Simulation summary

PBE predicts that elemental bismuth [Im-3m, #229] has a volume of 31.5 Å³/atom. Experimentally, Bi (R-3m) has a volume of 35.07 Å³/atom (78 K, diffraction). PBEsol gives the Ta-W-Co compound Ta2WCo9 [R3m, #160] (+0.75% uniaxial strain parallel to [0001]) a volume of 11.4 Å³/atom. GFN1-xTB (tight binding) gives Pb4HgSeTe4 [R3m, #160] a volume of 28.7 Å³/atom. PBEsol gives PtNiCu3 [P3m1] a volume of 13.2 Å³/atom. WC predicts that In4P2NSb [R3m, #160] (-0.5% (0001) biaxial strain) has a volume of 25.1 Å³/atom. PET-MAD-S 1.6 (machine-learned potential) predicts that Al2Ta3C5 (aluminum tantalum carbide) [C2/m, #12] has a volume of 10.5 Å³/atom. PBEsol predicts that the Co-Ni-Cu-Al compound CoNi2CuAl4 [Pmmm, #47] (+0.75% uniaxial strain parallel to [001]) has a volume of 11.9 Å³/atom. r2SCAN gives Ta3WC4 (tantalum tungsten carbide) [P-1, #2] (C2/m configuration, 42% heteroatomic pairs) a volume of 11.0 Å³/atom. rigid-ion Morse (force field) predicts that TiSi3O8 [P-4m2] (P-4m2 order) has a volume of 18.5 Å³/atom. PBEsol predicts that Cs2YAgCl6 [Fm-3m] (-1% biaxial strain in the (001) plane) has a volume of 29.2 Å³/atom. r2SCAN gives HfZrN2 (hafnium zirconium nitride) [Pmmn, #59] (+2% (001) biaxial strain) a volume of 12.1 Å³/atom. MACE-MPA-0 (machine-learned potential) gives Hf2GeSiO8 [I-4, #82] (+1.5% (110) biaxial strain) a volume of 10.4 Å³/atom. Stillinger-Weber (force field) predicts that ZnHgS2 (zinc mercury sulfide) [P3m1, #156] has a volume of 22.3 Å³/atom. PBE+D3(BJ) gives RuSbBr6 [P-31m] a volume of 30.8 Å³/atom. PET-OMat-S+D3(BJ) (machine-learned potential) predicts that 2H-barium manganese trioxide [P63/mmc, #194] (at 3 GPa) (remark: not the ground state) has a volume of 13.6 Å³/atom. When BaMnO3 (P63/mmc) at ambient pressure is measured, the volume is 13.54 Å³/atom (diffraction). MACE-MPA-0 (machine-learned potential) gives Sr2ZrRuO6 (strontium zirconium ruthenium oxide) [I4/m, #87] (+2% uniaxial strain parallel to [001]) a volume of 13.6 Å³/atom. CHGNet 0.3.0 (machine-learned potential) gives the Na-Ag compound Na3Ag2 [P4/mmm, #123] (at 2 GPa) a volume of 23.3 Å³/atom. optB88-vdW predicts that NbSnS4 (niobium tin sulfide) [P-6m2, #187] has a volume of 21.3 Å³/atom. r2SCAN gives ZrPtAs2Cl2 [P2/m] a volume of 22.4 Å³/atom. PET-OMat-S (machine-learned potential) predicts that Ga2Al2Sb3As [C2, #5] has a volume of 28.4 Å³/atom. SevenNet-l3i5 (machine-learned potential) predicts that cubic lanthanum aluminium oxide (at 9 GPa) has a volume of 10.6 Å³/atom. Experimentally, LaAlO3 (Pm-3m) at ambient pressure has a volume of 11.11 Å³/atom (diffraction). EAM (force field) predicts that Ti2AgAl5 [P2] has a volume of 17.3 Å³/atom. AM05 gives the Pd-Ni compound PdNi [P-6m2, #187] (+0.75% (10-10) biaxial strain) a volume of 12.8 Å³/atom. PBEsol predicts that HfRhGe (hafnium rhodium germanide) [P-62m, #189] has a volume of 16.0 Å³/atom. Stillinger-Weber (force field) gives Hg8SSe4Te3 [P3m1] a volume of 29.7 Å³/atom. MACE-MPA-0 (machine-learned potential) predicts that YIn2BN4 [I4/mmm, #139] has a volume of 12.6 Å³/atom. r2SCAN gives Ga3AlIn2N6 (gallium aluminum indium nitride) [P31m, #157] (-3% uniaxial strain parallel to [1-100]) a volume of 12.3 Å³/atom. SevenNet-l3i5 (machine-learned potential) gives Fe2AlB2 (iron aluminum boride) [Cmmm, #65] (-1% (100) biaxial strain) a volume of 9.2 Å³/atom. In the lab, unstrained Fe2AlB2 (Cmmm) shows a volume of 9.28 Å³/atom (diffraction). Tersoff (force field) predicts that SiC [R3m] (at 6 GPa) (remark: doubtful: it relaxed to a cell whose proportions differ from the given one's by over 8%) has a volume of 10.5 Å³/atom. Experimentally, SiC (P3m1) at ambient pressure has a volume of 10.35 Å³/atom (diffraction). PBE gives PdCrO2 (palladium chromium oxide) [C2/m, #12] (-1.5% uniaxial strain parallel to [010]) a volume of 11.3 Å³/atom. PET-OMAD-S (machine-learned potential) predicts that HgZnPI [Pmm2, #25] (+1% (001) biaxial strain) has a volume of 28.2 Å³/atom. LDA predicts that Cu2SnGeO4 [Cm, #8] (remark: doubtful: it relaxed to a cell whose proportions differ from the given one's by over 8%) has a volume of 13.7 Å³/atom.